Computed values

compound, space group, case, theory, volume [A^3/atom], experimental value
monoclinic Bi2ZrWO8, C2, biaxially strained by -2.4% in the (010) plane, MACE-MPA-0 (machine-learned potential), 13.7, -
monoclinic Ta2PdS6, C2/m, -, PBE+D3(BJ), 18.7, volume 19.25 Å³/atom (diffraction)
monoclinic Rb2AgSbO4, P21/m, -, PBEsol, 20.6, -
cubic SrMn7O12, -, -, PBE+U, 10.7, -
trigonal zirconium ditelluride, P-3m1, biaxially strained by +1% in the (0001) plane, PBE+D3(BJ), 28.8, -
monoclinic Zr2GeSiO8, C2/m, -, LAK, 10.9, -
Sr2VNbO6, P4/mmm, -, PET-OMat-S (machine-learned potential), 13.1, -
tetragonal TaSbO5, I4mm, -, MACE-MPA-0 (machine-learned potential), 19.0, -